Computed values

Formula, Symmetry, Method, Volume [Å³/atom], observed
ilmenite sodium metaantimonate, R-3, r2SCAN meta-GGA, 13, volume = 12.92 Å³/atom (diffraction)